Calculated properties

Crystal, Space group, System, experiment, Theory, Remark, Result
NiIn2O5, C2/m, -, -, r2SCAN+U, -, computed minimum vertical gap between the valence and conduction bands 0.92 eV
Ru6Si, Cmcm, -, -, DFT (r2SCAN), -, volume 13 A^3/atom
Ag2IrWO6, P21/m, -, -, DFT (r2SCAN), the magnetic order is undecided, total magnetic moment per atom 0.1 μB/atom
MgSiO3 post-perovskite, Cmcm, -, "MgSiO3 (α1): formation enthalpy -1548.9 kJ/mol, or -3.2107 eV/atom (298 K)", DFT (r2SCAN), -, enthalpy of formation -2.8 eV atom⁻¹
BaY2MnHPO2F2 (01-12) surface, R3m, -, -, DFT (r2SCAN), may be polar, surface energy per unit area 0.7 J m-2
lutetium oxide, R-3c, no spin, Lu2O3 (Ia-3): band gap 5.5 eV (optical edge), r2SCAN+U, -, computed minimum vertical gap between the valence and conduction bands 4.60 eV
Ti2RuO6, P21/c, -, -, DFT (r2SCAN), -, maximum magnetic moment on an individual atom 0.92 μ_B; saturation magnetic polarisation Js 0.00 T; magnitude of the spin polarization at the Fermi level 0.00 %; E(lowest non-FM order) − E(FM) -66 meV per magnetic atom
RbLi(NO3)2, P212121, -, -, DFT (r2SCAN), -, total magnetic moment per atom 0.0 μB/atom
ScRh2As2, I4/mmm, -, -, DFT (r2SCAN), -, ρ_calc 8.01 g cm⁻³; cohesive energy per atom 4.86 eV atom⁻¹; DOS at the Fermi level 0.61 per eV per atom
Mn3Ir (001) surface, I4/mmm, -, -, DFT (r2SCAN), -, surface energy per unit area 2.1 J m-2
VMn7C, P4/mmm, -, -, DFT (r2SCAN), -, volume 13 A^3/atom
La7Mo7O30, R-3, (11-20) surface, -, r2SCAN+U, -, ionization potential (IP) 5.1 eV
Ni3GaP3, Imm2, -, -, r2SCAN+rVV10, -, enthalpy of formation -0.5 eV atom⁻¹
Fe2BNS2, Pma2, -, -, DFT-PBEsol, -, volume 14 A^3/atom
Al2W3N6, P63/mcm, (0001) surface, -, DFT (r2SCAN), may be polar, surface energy per unit area 3.6 J m-2
Zr2PON, Pmmn, -, -, r2SCAN+rVV10, -, enthalpy of formation -2.3 eV atom⁻¹
Ag3PdGaO4, P21/m, no spin, -, DFT (r2SCAN), -, volume 13 A^3/atom
ZrVTe4, P-1, -, -, r2SCAN+rVV10, -, enthalpy of formation -0.7 eV atom⁻¹
Y2NiAs2, P63/mmc, -, -, DFT (r2SCAN), -, total magnetic moment per atom 0.0 μB/atom
Co2Pd7Te6, C2, -, -, DFT (r2SCAN), -, ρ_calc 8.61 g cm⁻³; E_hull (compound itself excluded from the hull) 65 meV/atom; cohesive energy per atom 3.72 eV atom⁻¹; DOS at the Fermi level 0.46 per eV per atom
BiCoGaO6, P321, -, -, r2SCAN+U+rVV10, -, maximum magnetic moment on an individual atom 0.94 μ_B
MgHgO2, R-3m, -, -, DFT (r2SCAN), -, modulus of rigidity 29.4 GPa; elastic modulus 80.9 GPa
HfZr4C4, P-1, -, -, DFT (r2SCAN), -, volume 14 A^3/atom
NaAl(SeO4)2, C2/m, -, -, DFT (r2SCAN), -, modulus of rigidity 35 GPa; elastic modulus 85 GPa